Computed values

| formula | space group | theory | r2SCAN band gap before spin-orbit correction [eV] | lab value |
|---|---|---|---|---|
| C$_{10}$H$_{8}$ClN$_{3}$O$_{2}$ | P$\bar{1}$ | r2SCAN meta-GGA | 1.93 | - |
| RbLiZrBr$_{6}$ | P$\bar{3}$1c | r2SCAN meta-GGA | 3.35 | - |
| Ra$_{2}$LaPaO$_{6}$ | Fm$\bar{3}$m | r2SCAN meta-GGA | 3.79 | - |
| Ag$_{2}$BeSnSe$_{4}$ | I$\bar{4}$2m | r2SCAN meta-GGA | 0.19 | - |
| Rb$_{2}$Ag$_{2}$CaBr$_{6}$ | C2/m | r2SCAN meta-GGA | 3.04 | - |
| Rb4La3BiS8 | R-3m | r2SCAN meta-GGA | 2.91 | - |
| CaMg$_{2}$BiAs | P3m1 | r2SCAN meta-GGA | 1.16 | - |
| HfI$_{2}$Cl$_{2}$ | P2/c | r2SCAN meta-GGA | 2.73 | - |
| Cs3Sc2As3 | P21/m | r2SCAN meta-GGA | 0.71 | - |
| C9H8S3 | P212121 | r2SCAN meta-GGA | 2.54 | - |
| ordered BaTe$_{0.5}$Se$_{0.375}$S$_{0.125}$ | R$\bar{3}$m | r2SCAN meta-GGA | 1.99 | - |
| Zr$_{2}$Ni$_{2}$GaBi | I$\bar{4}$2d | r2SCAN meta-GGA | 0.63 | - |
| C$_{5}$H$_{6}$Br$_{2}$N$_{2}$O$_{2}$ | Pnma | r2SCAN meta-GGA | 3.13 | - |
| Na$_{4}$WO$_{5}$ | P$\bar{1}$ | r2SCAN meta-GGA | 3.93 | - |
| C$_{2}$H$_{8}$NO$_{3}$P | P2$_{1}$2$_{1}$2$_{1}$ | r2SCAN meta-GGA | 6.42 | - |
| K2TlAuCl6 | P-1 | r2SCAN meta-GGA | 0.71 | - |
| K2Mg2TeO6 | C2/m | r2SCAN meta-GGA | 3.86 | - |
| ordered CsYSe$_{0.5}$S$_{1.5}$ | P3m1 | r2SCAN meta-GGA | 2.25 | - |
| C$_{11}$H$_{12}$AgBrN$_{2}$ | P$\bar{1}$ | r2SCAN meta-GGA | 3.02 | - |
| CsNiCuH$_{6}$ | P312 | r2SCAN meta-GGA | 0.74 | - |
| BiS$_{2}$ | C2/m | r2SCAN meta-GGA | 1.34 | optical gap 1.1 eV (at an unstated temperature, by UV-Vis-NIR spectroscopy) |
| TlNbTeO$_{6}$ | Ima2 | r2SCAN meta-GGA | 3.15 | - |
| C$_{22}$H$_{28}$Br$_{2}$N$_{4}$O$_{2}$PdS$_{2}$ | P$\bar{1}$ | r2SCAN meta-GGA | 2.22 | - |
| thio-LISICON Li$_{4}$GeS$_{4}$ | - | r2SCAN meta-GGA | 2.97 | band gap 4.13 eV (orthorhombic) |